First-principles data

At the MACE-MPA-0 (machine-learned potential) level, Cd2SeTe (R-3m) (remark: doubtful: it includes the strain energy of another functional's geometry) shows an energy of formation of -0.38 eV per atom.
Experiment gives LiHF2 (R-3m) a formation enthalpy of -945.3 kJ/mol (298 K). At the PET-MAD-S 1.6+D3(BJ) (machine-learned potential) level, lithium bifluoride (R$\bar{3}$m, #166) shows an energy of formation of -2.49 eV per atom.
At the PET-OMAD-S (machine-learned potential) level, a freestanding sheet of PtMoS$_4$ shows an energy of formation of -0.31 eV per atom.
Experimentally, Na2S (Fm-3m) has a formation enthalpy of -1.29 eV/atom (cubic, 298 K). According to MACE-MPA-0+D3(BJ) (machine-learned potential), antifluorite Na2S (Fm-3m) has an energy of formation of -1.19 eV per atom.
At the SevenNet-0 (machine-learned potential) level, Hf$_3$CN$_2$ (C2/m, #12) (ordered C2/m structure with 50% unlike-atom pairs) shows an energy of formation of -1.58 eV per atom.
In the lab, HfN (Fm-3m) shows a formation enthalpy of -374 kJ/mol, or -1.938 eV/atom (298 K). At the DFT (PBE) level, HfN (P63/mmc) (started as NiAs type) (remark: doubtful: it includes the strain energy of another functional's geometry) shows an energy of formation of -1.31 eV per atom.
According to PBE+D3(BJ), BiVC$_2$ (P6$_3$mc, #186) has an energy of formation of 0.92 eV per atom.
At the TPSS level, TaSnS$_2$ (P6$_3$/mmc, #194) (remark: doubtful: it includes the strain energy of another functional's geometry) shows an energy of formation of -0.87 eV per atom.